crystal & space group & case & method & computed direct band gap [eV] & experiment \\
\hline
monoclinic In4SeS3 & Cm, monoclinic & +1% biaxial strain in (100), no Poisson relaxation & r2SCAN50 & 3.509 & - \\
tetragonal Si3GeSn2 & I-4m2, tetragonal & (001) plane strained biaxially by +1% & r2SCANh & 0.774 & - \\
AgCd2GaS4 & I-42m & - & HSE06 hybrid DFT & 2.131 & AgCd2GaS4 (Pmn21): band gap = 2.28 eV (single crystal, 297 K, optical absorption edge) \\
monoclinic Ba2SrIn2O6 & C2/m, monoclinic & - & r2SCAN meta-GGA & 2.153 & - \\